Computed values

SnPbGePAs [P1] by SOGGA -> atomic volume 25 Å3/atom
AgRh7 [Fm-3m] by MS-PBEl -> atomic volume 14 Å3/atom
CoZrSi [Pnma], -1.2% biaxial strain in the (010) plane by r2SCAN -> atomic volume 14 Å3/atom
AgLiF2 [Pmma] by SevenNet-0 (machine-learned potential) (remark: doubtful: it relaxed to a cell whose proportions differ from the given one's by over 8%) -> atomic volume 14 Å3/atom
Nb4Ta3Hf [Cmmm] by MACE-MPA-0 (machine-learned potential) -> atomic volume 19 Å3/atom
C3H9ClSi [P21/m], +2% biaxial strain in the (100) plane by PET-OMat-S+D3(BJ) (machine-learned potential) -> atomic volume 11 Å3/atom; vs observed: unstrained C3H9ClSi (P21/m): volume 11.72 Å³/atom (157 K, diffraction)
C2H8N4O3 [P21/c], at 1.5 GPa by HSE06+D3(BJ) -> atomic volume 8 Å3/atom; vs observed: C2H8N4O3 (P21/c) at ambient pressure: volume 8.65 Å³/atom (293 K, diffraction)
Nb2Os3Sn2 [R3m] by r2SCAN -> atomic volume 18 Å3/atom
CrLi3H6 [C2/m] by PBEsol -> atomic volume 8 Å3/atom
rutile-type ZrO2 [P42/mnm] by MS2 -> atomic volume 13 Å3/atom; vs observed: ZrO2 (P21/c): volume 11.70 Å³/atom (diffraction)
CS2 [Pbcn] by rVV10 -> atomic volume 25 Å3/atom
Ni12Pt3Fe [P4/mmm], at 6 GPa by MACE-MPA-0 (machine-learned potential) -> atomic volume 12 Å3/atom
alpha-Ti [P63/mmc] by spline MEAM (force field) -> atomic volume 17 Å3/atom; vs observed: volume 17.66 Å³/atom (diffraction)
C6H4F8N2O6 [P-1], +0.8% biaxial strain in the (100) plane by r2SCAN+D3(BJ) -> atomic volume 11 Å3/atom; vs observed: unstrained C6H4F8N2O6 (P-1): volume 11.69 Å³/atom (293 K, diffraction)
CrCs3O8 [I-42m] by PBEsol -> atomic volume 18 Å3/atom
Ti6CuCo5 [Cmmm], -1% biaxial strain in the (100) plane by EAM (force field) -> atomic volume 14 Å3/atom
Ru2TiTa [Pmma], +1% biaxial strain in the (010) plane by r2SCAN -> atomic volume 16 Å3/atom
Zn2SbPO6 [Cmcm] by r2SCAN -> atomic volume 12 Å3/atom
SiSSe [Pmm2] by HSE06+D3 -> atomic volume 24 Å3/atom
NbOI2 [C2/m] by MACE-MPA-0+D3(BJ) (machine-learned potential) -> atomic volume 28 Å3/atom
PdPtSi2 [P21/m], -1% biaxial strain in the (100) plane by MACE-MPA-0 (machine-learned potential) -> atomic volume 15 Å3/atom
PdCa8 [Fm-3m] by mBEEF -> atomic volume 42 Å3/atom
CoPt2Pd [P4/mmm] by EAM (force field) -> atomic volume 14 Å3/atom
NiNb2 [Cmmm], Cmmm order by SevenNet-l3i5 (machine-learned potential) (remark: doubtful: it relaxed to a cell whose proportions differ from the given one's by over 8%) -> atomic volume 16 Å3/atom